PBE0 run on Al6AsN5 (space group P31m, no. 157) finished: calculated band gap = 4.67 eV
vdW-DF-cx run on Ge (space group P-3m1), Cr substituting for Ge, 1 in 36 (remark: doubtful: the moment doesn't fit the electron count, so bands are partly filled on this k-mesh) finished: total spin moment per cell = 2.594 μB, largest single-site spin moment (m_max) = 3.058 μB
DFT-HSE06 run on BaThP2O8 (space group C2/c, no. 15), Ge substitutional on P, 1 of 8 replaced finished: a-axis length = 12.84 Å, unit cell dimension b = 5.504 Å, c = 9.616 Å, average distance from the dopant site to its 4 nearest neighbors = 1.751 Å, relative change in mean atomic volume = 1.387 %
DFT-HSE06 run on BaZnSe2 (space group P42/m, no. 84) finished: atomic volume = 35.8 Å^3/atom
DFT-HSE06 run on Pd5Ni (space group C2/m, no. 12) finished: calculated band gap = 0.00 eV
DFT-HSE06 run on BaCuBiAs (space group P4/nmm, no. 129) finished: density of states N(E) averaged over approximately EF ± 0.4 eV = 0.431 states/eV per atom
DFT-r2SCAN run on Zr2BiAs (space group P63/mmc), Pb substituting for Bi, 1 in 8 finished: density of states N(E) averaged over approximately EF ± 0.4 eV = 0.406 states/eV per atom
DFT-PBEsol run on Ti3Pd3GeSi2 (space group Imm2) finished: median ħω of optical transitions = 2.425 eV
r2SCAN+rVV10 run on orthorhombic MgSiN2, Lu substitutional on Mg, 1 of 8 replaced finished: calculated widest gap in the density of states around EF = 3.943 eV, calculated energy separation between the highest filled and lowest empty states = 0.150 eV [experiment: undoped MgSiN2 (wurtzite-type superstructure, orthorhombic, Pna21): band gap = 5.6 eV (powder, X-ray absorption and emission spectroscopy)]
DFT-HSE06 run on Ga2Te3 (space group I41md, no. 109), Sb substitutional on Te (2-fold site), 1 of 18 replaced finished: calculated widest gap in the density of states around EF = 0.885 eV, calculated energy separation between the highest filled and lowest empty states = 0.885 eV, total spin moment per cell = 1 μB, largest single-site spin moment (m_max) = 0.383 μB [experiment: undoped Ga2Te3 (sphalerite, F-43m): band gap = 1.35 eV (298 K)]
DFT-PBEsol run on K8CoCuP4 (space group P2/m, no. 10) finished: largest single-site spin moment (m_max) = 1.707 μB, formation energy referenced to the R-3m phases of K4CuP2 and K4CoP2 = -4.941 meV atom⁻¹
DFT-r2SCAN run on RuFeTe4 (space group P2/m), Bi substituting for Te (3-fold site), 1 in 16 finished: calculated widest gap in the density of states around EF = 0.215 eV, calculated energy separation between the highest filled and lowest empty states = 0.000 eV
MS-B86bl run on Zr4TiC5 (space group C2/m, no. 12), Hf substitutional on Zr (site 1 of 2), 1 of 12 replaced finished: density of states N(E) averaged over approximately EF ± 0.4 eV = 0.154 states/eV per atom
DFT-r2SCAN run on ZrWMoN2 (space group Cc, no. 9), (010) face, 10.4 Å thick film finished: average nearest-neighbor distance ⟨dNN⟩ = 2.085 Å, film thickness measured between the outermost atomic centers = 9.668 Å, shortest interatomic contact = 1.978 Å
r2SCAN+SOC run on Sc8Ta (space group I4/mmm, no. 139), (001) face, 6.7 Å thick film finished: surface energy σ = 1.31 J m-2
DFT-PBEsol run on LaZn4 (space group Cmcm, no. 63), (110) face, 10.6 Å thick film finished: work function = 3.70 eV